monoclinic ordered WSe1.25Te0.75 (Cm) / PET-OMat-S+D3(BJ) (machine-learned potential) / volume: 22 Å³ per atom
monoclinic Nb2Co7 (C2/m), +0.8% biaxial strain in the (100) plane / MACE-MPA-0 (machine-learned potential) / volume: 12 Å³ per atom
NbRu5PtAl5 (I-4m2) / HSE06 / volume: 14 Å³ per atom
rhombohedral CaZrN2 (R-3m) / LDA / volume: 13 Å³ per atom
tetragonal ordered HgTe0.5S0.5 (P4/mmm) / r2SCAN / volume: 25 Å³ per atom
cubic thallium hexachlorostannate (Fm-3m), -0.75% biaxial strain in the (001) plane / PET-OMat-S (machine-learned potential) / volume: 30 Å³ per atom [expt.: unstrained Tl2SnCl6 (Fm-3m): volume = 27.53 Å³/atom (diffraction)]
Mn2SbBi (R-3m) / SOGGA / volume: 21 Å³ per atom
AlTi2BiO6 (I4mm) / r2SCAN / volume: 14 Å³ per atom
monoclinic C8H20Cl4Se2Sn (P21/c), at 2 GPa / r²SCAN+D3(BJ)-ATM / volume: 10 Å³ per atom [expt.: C8H20Cl4Se2Sn (P21/c) at ambient pressure: volume = 11.92 Å³/atom (120 K, diffraction)]
trigonal RuCuF6 (P-31c) / PBEsol / volume: 12 Å³ per atom
orthorhombic Tl2AgSb (Amm2) / r2SCAN / volume: 29 Å³ per atom
Mn2AlPt (P4/mmm) / r2SCAN (remark: not the ground state) / volume: 14 Å³ per atom